Task: estimate the DFT (LDA) result for URe2 (space group Cmcm).
Answer: density of states within about 0.4 eV of the Fermi energy 1.578 states/eV per atom

Task: estimate the DFT-PBEsol result for HfTa₃W₄ (space group P4/mmm).
Answer: volume 16.8 Å³/atom

Task: estimate the DFT-r2SCAN result for Li2SrGeSe4 (space group I-42m).
Answer: formation energy from the elements -1.30 eV per atom

Task: estimate the DFT-PBEsol result for ZnMn₂TiO₆ (space group R3) ((0001) biaxial strain, ε_∥ = +1.5%, ε_⊥ = 0).
Answer: total magnetic moment per atom 0.20 μB per atom

Task: estimate the DFT (LDA) result for alpha-zirconium monosilicide (remark: doubtful: it includes the strain energy of another functional's geometry).
Answer: formation energy from the elements -1.02 eV per atom
Experimentally, it has a formation enthalpy of -35.3 kcal/mol (B27, 298 K).

Task: estimate the SevenNet-l3i5+D3(BJ) (machine-learned potential) result for LaSnO₂Br (space group I4mm).
Answer: volume 20.8 Å³/atom

Q: What does HSE06+D3 give for Sb₂STe₂ (space group P2/m) (uniaxial [010] strain of +2%, laterally clamped)?
A: The onset of the high-absorption region (α ≥ 10/μm) is 1.206 eV, the R(589 nm) is 56.20 %, the real refractive index (589 nm) is 5.214, the optical constant k at λ = 589 nm is 3.001, the real refractive index (193 nm) is 1.090 and the optical constant k at λ = 193 nm is 1.734.

Task: estimate the DFT-r2SCAN result for Au₂TlInS₄ (space group P222₁) (remark: doubtful: it includes the strain energy of another functional's geometry).
Answer: formation energy from the elements -0.26 eV per atom

Q: What does DFT (LDA) give for LaFe₂Sn (space group P6₃/mmc)?
A: The formation energy from the elements is -0.12 eV per atom.

Q: What does DFT-r2SCAN give for CrWO₃ (space group R-3c)?
A: The total magnetic moment per atom is 0.94 μB per atom.

Task: estimate the DFT-HSE06 result for Rb₂AuCuSe₂ (space group C2/m).
Answer: theoretical minimum direct band gap 2.384 eV

Task: estimate the AM05 result for La₂OsIrSi₄ (space group Amm2) (remark: doubtful: it includes the strain energy of another functional's geometry).
Answer: formation energy from the elements -0.87 eV per atom

Q: What does PET-OMat-S (machine-learned potential) give for Ca₃PbSe₄ (space group P4/mmm)?
A: The volume is 27.5 Å³/atom.

Q: What does PET-OMAD-S (machine-learned potential) give for Cs6BiSbS6 (space group R3m)?
A: The formation energy from the elements is -0.95 eV per atom.

Task: estimate the HSE06+D3 result for C₁₈H₁₀Cl₂O₂S₂ (space group P2₁/c).
Answer: volume 11.5 Å³/atom
When it is measured, the volume is 11.04 Å³/atom (130 K, diffraction).

Q: What does DFT-PBEsol give for Rb4CsH5 (space group R-3m)?
A: The volume is 26.9 Å³/atom.

Q: What does vdW-DF2 give for HfZrSnSe6 (space group R-3) (R-3 order with 100% unlike pairs) (remark: doubtful: it includes the strain energy of another functional's geometry)?
A: The relative energy vs. R3 ordering is 0.029 meV/atom.

Q: What does DFT-r2SCAN give for Ba₄SrPbN₂Bi₂ (space group Cmmm)?
A: The volume is 31.9 Å³/atom.

Task: estimate the DFT-PBEsol result for TiVO₄ (space group I-4m2) ((001) biaxial strain, ε_∥ = +1.5%, ε_⊥ = 0).
Answer: total magnetic moment per atom 0.16 μB per atom

Task: estimate the DFT-r2SCAN result for Sn4Si3Ge (space group P3m1).
Answer: volume 27.5 Å³/atom

Q: What does PET-OMAD-S (machine-learned potential) give for In₇P₂AsSb₄ (space group R3m)?
A: The elastic tensor component C44 is 17.93 GPa, the isotropic Poisson ratio (VRH) is 0.306, the H_V (empirical estimate) is 3.139 GPa, the longitudinal wave speed c_L in a polycrystal is 3.681 km s⁻¹, the shear sound speed (polycrystalline) is 1.948 km s⁻¹ and the Debye characteristic temperature from elastic data is 206.6 K.

Q: What does PET-OMat-S (machine-learned potential) give for AcLaTl₂Te₃Se (space group C2/m) (Cm ordered phase, 42% dissimilar pairs)?
A: The arithmetic mean of the Voigt and Reuss shear moduli is 14.58 GPa, the Hill-averaged Young's modulus is 36.67 GPa, the maximum zone-centre vibrational frequency of the computational cell is 131.6 1/cm, the relative energy vs. Pm ordering is -1.185 meV/atom, the isotropic Poisson ratio (VRH) is 0.258 and the longitudinal wave speed c_L in a polycrystal is 2.591 km s⁻¹.

Q: What does SCAN+rVV10 give for ZnCdS₄ (space group P2₁/c)?
A: The theoretical bandgap energy is 1.74 eV.

Q: What does SCAN+rVV10 give for InNbBr₅ (space group Imma)?
A: The density of states within about 0.4 eV of the Fermi energy is 0.737 states/eV per atom.

Task: estimate the DFT-HSE06 result for potassium hexafluorotantalate (KTaF₆) (space group R-3m).
Answer: theoretical bandgap energy 8.49 eV

Q: What does AM05 give for Li3N (space group P6/mmm) (+2% biaxial strain in the (0001) plane)?
A: The volume is 11.5 Å³/atom.
Measurements on unstrained Li3N (P6/mmm) find a volume of 11.36 Å³/atom (diffraction).

Task: estimate the PET-OMat-S (machine-learned potential) result for VPt₅ (space group P4/mmm).
Answer: elastic tensor component C44 75.34 GPa, isotropic Poisson ratio (VRH) 0.355, longitudinal wave speed c_L in a polycrystal 4.191 km s⁻¹, shear sound speed (polycrystalline) 1.984 km s⁻¹ and Debye characteristic temperature from elastic data 268.5 K

Task: estimate the DFT-PBEsol result for Al₂STe₂ (space group Imm2).
Answer: compression modulus 25 GPa

Task: estimate the AM05 result for GaAlAs₂ (space group P-4m2) (under +1.8% shear between [100] and [001]).
Answer: hole eff. mass (directional harmonic avg.) 0.164 m₀, strain-induced change in total energy 1.230 meV/atom and shearing stress 0.956 GPa

Q: What does DFT-r2SCAN give for strontium oxide (SrO) (space group Pm-3m) (under an applied pressure of 15 GPa)?
A: The volume is 13.4 Å³/atom.
As measured, SrO (Fm-3m) at ambient pressure has a volume of 17.01 Å³/atom (diffraction).

Q: What does N12 give for Cr₂AuSe₄ (space group Fd-3m)?
A: The volume is 20.4 Å³/atom.

Q: What does DFT-r2SCAN give for Mo₂WPt₆Cu₃ (space group Cmmm) ((001) biaxial strain, ε_∥ = +2%, ε_⊥ = 0)?
A: The average nearest-neighbor distance ⟨d_NN⟩ is 2.720 Å, the minimum first-shell coordination distance d_min of W is 2.753 Å and the longest W bond length in the first coordination shell is 2.829 Å.